* CuAsS (Imm2): r2SCAN+rVV10 mean atomic volume 19.0 Å³/atom; vs measured: CuAsS (Pnma): volume = 19.37 Å³/atom (diffraction)
* ordered AgMg$_{2.5}$Cd$_{1.5}$I$_{9}$ (0001) surface (P321): r2SCAN+rVV10 surface formation energy 0.10 J m⁻²
* PbCu6O8 (Fm-3m), element: Cu: PBEsol+U+V mean Hubbard parameter U from linear-response calculations 9.68 eV, metal–ligand Hubbard ⟨V⟩ (LR) 1.13 eV, PBEsol+U+V d-orbital weight at the VBM 14 %
* Zn$_{2}$Hf(CN$_{2}$)N$_{2}$ (P$\bar{3}$m1): r2SCAN formation energy -0.56 eV atom⁻¹
* PbTh7O16 (Fm-3m), (331) surface: r2SCAN surface formation energy 1.11 J m⁻²
* Co$_{5}$Ge$_{2}$B (001) surface (I4/mcm): r2SCAN surface formation energy 1.57 J m⁻²
* Mn$_{2}$PdF$_{6}$ (Cm): r2SCANh mean atomic volume 13.4 Å³/atom
* Nd$_{3}$Ni$_{2}$B$_{2}$N$_{3}$ (I4/mmm): r2SCAN (remark: 4f moments left out) net magnetic moment μ 0.00 Bohr magnetons per atom
* KNaScInO4 (P21/m): r2SCAN mean atomic volume 13.0 Å³/atom
* Mn$_{3}$NbO$_{8}$ (Immm): HSE06 formation energy -1.98 eV atom⁻¹
* Cs$_{2}$NiTe$_{2}$ (Pbam), temperature: 600, doping: 21: scattering in proportion to the density of states in r2SCAN with spin-orbit coupling Seebeck coefficient α with DOS-proportional scattering at an n-type doping level of 10²¹ cm⁻³ and 600 K -173 μV K⁻¹, Seebeck coefficient at 600 K and a hole concentration of 10²¹ cm⁻³ with a scattering rate proportional to the density of states 245 μV K⁻¹
* YBeSi (11$\bar{2}$8) surface (P6$_{3}$/mmc): PBEsol vacuum work function 3.72 eV